Si2ON2 (Cmc21) by r2SCAN+rVV10 → lattice constant a 8.868 Å, lattice constant b 5.482 Å, lattice constant c 4.845 Å [measured: a = 8.843, b = 5.473, c = 4.835 Å (diffraction, on the paper's own axes)]
cubic Laves phase LuAl2 by revPBE+D3 → volume 18.4 Å³ per atom
Na2Be4(B2O5)(BO3)2 (P1, #1) by RPBE → lattice constant a 8.978 Å, lattice constant b 13.115 Å, lattice constant c 15.525 Å, cell angle α 89.98 degrees, cell angle β 89.97 degrees, cell angle γ 69.93 degrees
La2Zr2O7 (Fd-3m) by PBE0 → calculated band gap 6.40 eV
YSi2 (P6/mmm, #191) by vdW-DF2 → volume 20.6 Å³ per atom [measured: volume 17.53 Å³/atom (diffraction)]
K3SmAs2S8 (C2/c, #15) by optB86b-vdW → formation energy -0.98 eV per atom
defect chalcopyrite HgIn2Se4, at the r2SCAN+rVV10 geometry by B3LYP → calculated least direct gap 1.69 eV [measured: band gap 1.58 eV (experimental column of Table 2)]
zinc-blende CuCl, single point on the r2SCAN geometry by HISS → calculated band gap 3.12 eV [measured: band gap 3.3 eV (at the zone centre)]
Fe3Al2Si4 (Cmcm, #63) by HSE → spin moment of Fe 0.00 μB
wurtzite CdSe by GGA-PBEsol → volume 28.1 Å³ per atom [measured: volume 28.05 Å³/atom (diffraction)]
NaCl-type SnTe by OFR2 (remark: negative for an imaginary frequency, though too near zero to be told from a real one) → TO phonon at Γ -15.9 cm⁻¹ [measured: zone-centre TO phonon 3.2 meV, or 25.8 cm⁻¹ (rock salt, 4 K)]
ilmenite-type MgTiO3 by SCAN → elastic constant C33 288 GPa, elastic constant C44 88.3 GPa, elastic constant C66 102 GPa
alpha-Ta5Si3 by r²SCAN → volume 15.8 Å³ per atom [measured: volume 15.76 Å³/atom (diffraction)]
Pt2Al3 (P-3m1, #164) by HSE06+D3 → formation energy -1.11 eV per atom [measured: formation enthalpy -475 kJ/mol (quoted from the de Boer and Pretorius compilations)]
hexagonal CrH (P6_3/mmc, #194) by rev-vdW-DF2 → lattice constant a 2.661 Å, lattice constant c 4.325 Å [measured: a = 2.727 Å (hcp)]
NaLuS2 (R-3m, #166) by SCAN → formation energy -2.10 eV per atom